First-principles data

Within r2SCAN+D4, the (010) surface of beta-Ag2Te (space group P21/c) (4.5 Å film) is found to have an electron affinity (EA) of 3.83 eV.
alpha-cristobalite-like CO2(001) surface (film 12.7 angstroms in thickness) was studied in DFT-LDA, where its electron affinity (EA) equals 3.94 eV.
Within DFT (PBEsol), the (11-20) surface of Li2NbBiO6 (space group R-3) (5.2 Å film) is found to have an electron affinity (EA) of 5.51 eV.
Within HSE06@PBE, ordered Ga0.5Al0.5P(100) surface (space group P-4m2) (film 17.5 angstroms in thickness) is found to have an electron affinity (EA) of 4.07 eV.
Experimentally, InSe (layered, R3m) has an electron affinity of 4.45 eV (few layers). A free-standing 2D crystal of epsilon-InSe (number of layers: 3) was studied in PBE0@PBE, where its electron affinity (EA) equals 4.24 eV.
Within DFT (PBE), a free-standing 2D crystal of ordered GeTe0.25Se0.75 is found to have an electron affinity (EA) of 3.37 eV.
Within DFT (PBEsol), ordered Mg0.5Zn0.5O(11-20) surface (space group P3m1) (film 8.2 angstroms in thickness) is found to have an electron affinity (EA) of 3.40 eV.
Within DFT (PBE), Ge3C(11-20) surface (space group R3m) (film 7.3 angstroms in thickness) is found to have an electron affinity (EA) of 4.22 eV.
A (0001)-oriented film of SiO2 (thickness of about 13 Å, with substitution of the outermost O by Se) was studied in HSE06@PBE, where its electron affinity (EA) equals 3.55 eV.
c-BAs(110) surface (film 8.4 angstroms in thickness) was studied in DFT-LDA, where its electron affinity (EA) equals 5.07 eV.
Within DFT (PBE), ordered CdSe0.2Te0.8(010) surface (space group R3m) (film 4.5 angstroms in thickness) is found to have an electron affinity (EA) of 3.04 eV.
Experimentally, the (110) surface of InSb (F-43m) has an electron affinity of 4.59 eV (single crystal, (110) face, photoelectric threshold minus gap). InSb-I(110) surface (film 11.7 angstroms in thickness) was studied in DFT (PBE), where its electron affinity (EA) equals 4.03 eV.
cubic CsO4Cl(001) surface (space group F-43m) (film 16.2 angstroms in thickness) was studied in DFT (PBE), where its electron affinity (EA) equals 1.76 eV.
A free-standing 2D crystal of PtSSe (space group C2/m) (number of layers: 2) was studied in DFT-LDA, where its electron affinity (EA) equals 5.02 eV.
A free-standing 2D crystal of PtSnSSe3 (space group C2/m) (number of layers: 1) was studied in HSE06@PBE (remark: doubtful), where its electron affinity (EA) equals 4.40 eV.
Within r2SCAN+D4, a sheet of Ga2SeS (space group P3m1) (2 layers) is found to have an electron affinity (EA) of 3.68 eV.
MgPbSeTe(11-20) surface (space group R3m) (film 6.4 angstroms in thickness) was studied in r2SCAN meta-GGA, where its electron affinity (EA) equals 3.81 eV.
Within HSE06@PBE, a free-standing 2D crystal of WSSe (space group P-3m1) (number of layers: 4) is found to have an electron affinity (EA) of 4.64 eV.
ordered Ge0.25Si0.75(001) surface (space group P2/m) (6.7-Å-thick slab passivated with hydrogen) was studied in revPBE, where its electron affinity (EA) equals 3.51 eV.
Within HSE06 hybrid DFT, the (010) facet of Ba2Sn intermetallic (space group Pnma) (film 11.1 angstroms in thickness) is found to have an electron affinity (EA) of 2.04 eV.
A free-standing 2D crystal of ordered Hf0.5Zr0.5Se2 (space group C2/m) (number of layers: 1) was studied in optB88-vdW, where its electron affinity (EA) equals 5.35 eV.
Within PW91, the (010) surface of HfVO4 (space group Pc) (9.9 Å film) is found to have an electron affinity (EA) of 4.42 eV.
diamond-cubic Ge(111) surface (13.3-Å-thick slab passivated with hydrogen) was studied in DFT (PBE), where its electron affinity (EA) equals 4.21 eV.
A neutral vacancy on the S sublattice in a sheet of GaS (gallium sulfide) (36-atom simulation cell) was studied in PBE+D3(BJ), where its electron affinity (EA) equals 4.76 eV.